crystal & symmetry & case & expt. & theory & remark & result \\
\hline
Ru2CuAl6 & C2/c & - & - & OFR2 & doubtful: it includes the strain energy of another functional's geometry & enthalpy of formation -0.28 eV/atom \\
Ta3TiMn8Ga4 & Pm-3m & on the lattice of Ta3TiMn8Al4 & - & PBEsol+DMFT & - & calculated E_gap 0.00 eV \\
SrInGaO4 & Imma & - & - & SevenNet-l3i5 (machine-learned potential) & - & K0 117 GPa \\
CSe2 & Cmce & at 2 GPa & - & SOGGA11-X & doubtful: it includes the strain energy of another functional's geometry & enthalpy with the P42/mnm phase taken as zero -28.93 meV atom⁻¹ \\
InGaAl2BP5 & Cm & - & - & HSE06 & - & enthalpy of formation -0.41 eV/atom \\
CS14 & R-3m & at 1 GPa & - & r²SCAN+D3(BJ) & - & calculated Eg (direct) 2.701 eV \\
Nb2MnIr3 & Cmmm & spins 120° spiral & - & r2SCAN & doubtful & V/N 15.2 Å^3/atom \\
Sr4PdCuZn2 & P-6m2 & on the lattice of Ba4PdCuZn2 & - & HSE06+D3(BJ) & - & DOS near EF (about ±0.2 eV) 0.646 states/eV per atom \\
Ti4MoSi3 & Cmmm & at 6 GPa & - & r2SCAN & - & DOS near EF (about ±0.2 eV) 0.797 states/eV per atom \\
Y4RuNi3 & I4/mmm & I4/mmm order with 42% unlike pairs & - & PBEsol & - & V/N 18.6 Å^3/atom \\
GaAl3P3As & P3m1 & - & - & PBEsol & - & elastic stiffness coefficient c33 170.2 GPa; elastic stiffness coefficient c44 35.40 GPa; Poisson's ratio from the Hill-averaged bulk and shear moduli 0.273; Vickers hardness predicted by an empirical model 6.651 GPa; vL (polycrystal) 6.687 km s⁻¹; aggregate shear-wave velocity VS 3.738 km s⁻¹ \\
Hf2SnSe6 & C2/m & +5.4% shear strain between [010] and [100] & - & rev-vdW-DF2 & doubtful: the gap is so narrow that the bands may be crossed or inverted & calculated Eg (direct) 0.517 eV \\
ScAl2Ga6 & P6/mmm & - & - & PBEsol & - & enthalpy of formation -0.13 eV/atom \\
MnCuCo4Sn2 & P4/mmm & -0.75% biaxial strain in the (001) plane & - & PBEsol & - & ε⊥ (normal to the (001) plane) 1.312 % \\
Mn2SeTe & Pmmn & - & Mn2SeTe (alloy, P63mc): band gap = 2.7 eV (film, UV-visible optical transmission) & rSCAN & not the ground state & calculated E_gap 0.00 eV \\
CdCN2 & R-3m & +2.4% shear strain between [11-20] and [0001] & - & r2SCAN & - & strain energy per atom 0.295 meV atom⁻¹; τ_shear 0.243 GPa \\
La2AgPb & Fm-3m & - & - & PET-OMAD-S (machine-learned potential) & - & lowest optical-branch frequency at the BZ center (negative for an imaginary mode) 56.15 cm^-1 \\
CIn4Cl6O & R3m & at 1 GPa & - & DD-RSH-CAM & - & calculated Eg (direct) 3.593 eV \\
Nb2PtCo3 & R-3m & -1% uniaxial strain along [1-100] & - & MS1 & - & DOS near EF (about ±0.2 eV) 1.137 states/eV per atom \\
SrGeP2O8 & C2/m & -2.4% biaxial strain in the (001) plane & - & PBEsol & - & calculated Eg (direct) 4.655 eV \\
Al2GeS & I-42d & - & - & r2SCAN & - & V/N 21.8 Å^3/atom \\
Ti2TaC & P63/mmc & at 10 GPa & - & HSE03 & - & DOS near EF (about ±0.2 eV) 0.675 states/eV per atom \\
Ta2Co3Al3 & P4mm & - & - & AM05 & - & DOS near EF (about ±0.2 eV) 0.679 states/eV per atom \\
CaPtO3 & P6322 & - & - & M06-HF & - & calculated E_gap 10.89 eV \\